DFT results

* trigonal GeSi5C6 (space group No. 156): PET-MAD-S 1.6 (machine-learned potential) mean atomic volume 11 A^3/atom
* tetragonal MnN (space group No. 119), biaxial ε∥ = -0.75%, (001) plane: GGA-PBE relative change in the (001) interplanar spacing 1.049 %
* trigonal Ga2PAs (space group No. 156), ordering with P3m1 symmetry, 33% of pairs unlike: LDA energy relative to the P3m1 ordering with 17% unlike pairs 0.127 meV atom⁻¹
* WSeS (space group P-6m2), +2.4% biaxial strain in the (0001) plane: HSE06@PBE calculated Eg (direct) 1.663 eV; vs measured: WSeS (alloy, P63/mmc): optical gap = 1.77 eV (1 layer, micro-photoluminescence peak)
* orthorhombic Ni6FePt (space group No. 65): LDA net magnetization 0.8 μB per atom
* rhombohedral NbSe2 (space group No. 160), P = 8 GPa: PBE+D3(BJ) cell parameter a 3.322 Å, lattice constant c 17.67 Å, ρ 7.398 g/cm³, average nearest-neighbor distance 2.557 Å, average nearest-neighbor distance at the 3-coordinate Se site 2.558 Å; vs measured: NbSe2 (3R, R3m) at ambient pressure: a = 3.45 Å; NbSe2 (P63/mmc) at ambient pressure: density = 6.3 g/cm³
* tetragonal ZrO2, biaxial ε∥ = +2.4%, (001) plane: SevenNet-l3i5 (machine-learned potential) E(ε) − E(0) 22.02 meV atom⁻¹, mean in-plane stress (negative in compression) 12.24 GPa
* PbO, nanosheet, +3% in-plane uniaxial strain perpendicular to the shortest lattice vector: GGA-PBEsol E_vac − E_CBM 2.0 eV
* orthorhombic Ir7Fe5B3 (space group No. 51): GGA-PBE mean atomic volume 12 A^3/atom
* TiSSe, nanosheet, -2.4% in-plane biaxial strain: GGA-PBE (remark: doubtful) workfunction 5.5 eV
* rhombohedral ScAuSSe (space group No. 160): GGA-PBE mean atomic volume 21 A^3/atom
* GaIn5Se6, nanosheet, +1.5% in-plane biaxial strain: PBE+D3(BJ) (remark: doubtful) ionisation energy 5.9 eV
* cubic TaFePb2O6 (space group No. 225), ferromagnetic (001) sheets with alternating magnetization: HSE06 net magnetization 0.0 μB per atom
* rhombohedral AlGaAsSb (space group No. 160): GGA-PBE (remark: doubtful: the gap is so narrow that the bands may be inverted) directionally averaged hole effective mass (harmonic mean) 0.084 m_0
* PtSn2S2Se4, nanosheet, +0.8% in-plane biaxial strain: HSE06@PBE calculated band gap 1.8 eV
* MgZn4O5 (space group I-4): rigid-ion Morse (force field) mean atomic volume 12 A^3/atom
* rhombohedral CuNi2Fe (space group No. 160): MACE-MPA-0 (machine-learned potential) (remark: without LO-TO splitting) highest-frequency Γ mode without LO–TO splitting 271 1/cm
* HfTiS4 (space group P2/m): SevenNet-0+D3(BJ) (machine-learned potential) (remark: without LO-TO splitting) highest-frequency Γ mode without LO–TO splitting 339 1/cm
* hexagonal antiperovskite SbBa3N (space group P63/mmc): HSE06 calculated band gap 1.5 eV
* orthorhombic NbLa3O7 (space group No. 63): r²SCAN (remark: doubtful) average electron effective mass 1.51 m_0
* Cd4SnS3Te2 (space group I4mm), at 1 GPa: r²SCAN cell parameter a 4.136 Å, lattice constant c 28.32 Å, ρ 6.305 g/cm³, average nearest-neighbor distance 2.666 Å, minimum first-shell distance around Te 2.934 Å, distance from Te to its farthest first-shell neighbor 2.944 Å
* tetragonal Ag2NbBaSb4 (space group No. 99): GGA-PBEsol formation energy -0.2 eV atom⁻¹
* tetragonal LaSi2TaO8 (space group No. 119): SevenNet-l3i5 (machine-learned potential) Hill shear modulus 61.39 GPa, VRH-averaged elastic modulus E 164.6 GPa, elastic stiffness coefficient c11 302.9 GPa, elastic stiffness coefficient c12 50.00 GPa, elastic stiffness coefficient c13 118.6 GPa, elastic stiffness coefficient c33 407.9 GPa
* monoclinic Mo4SSe7 (space group No. 6): HSE06@PBE calculated band gap 1.1 eV
* tetragonal Ni3Co (space group No. 139), under uniaxial strain of +3% in the [001] direction: WC net magnetization 0.9 μB per atom; vs measured: unstrained Co0.25Ni0.75 (alloy, Fm-3m): saturation moment per atom = 0.89 μB
* W2MoSi6 (space group C222), +4.5% shear strain between [001] and [010]: HSE06 calculated Eg (direct) 1.076 eV
* zinc-blende SnGe: LDA (remark: without LO-TO splitting) highest-frequency Γ mode without LO–TO splitting 239 1/cm
* trigonal YLaS3 (space group No. 156), under uniaxial strain of +1% in the [11-20] direction: GGA-PBE calculated Eg (direct) 2.193 eV; vs measured: unstrained YLaS3 (P21/m): band gap = 2.0 eV (at an unstated temperature)
* orthorhombic ZnMgTe2 (space group No. 31): LDA (remark: doubtful: it includes the strain energy of another functional's geometry) formation energy -0.6 eV atom⁻¹
* CdSiN2 (space group R3m): PET-OMat-S (machine-learned potential) lowest q = 0 optical phonon frequency ν_opt (minus sign if imaginary) 112.9 1/cm
* Cs2NaAuCl6 (space group I4/mmm), at 1.5 GPa: SevenNet-0 (machine-learned potential) mean atomic volume 30 A^3/atom
* cubic Co (space group No. 225), ferromagnetic (001) sheets with alternating magnetization: GGA-PBEsol ρ 9.925 g/cm³, average nearest-neighbor distance 2.407 Å; vs measured: Co (fcc, Fm-3m): density = 8.8 g/cm³ (298 K)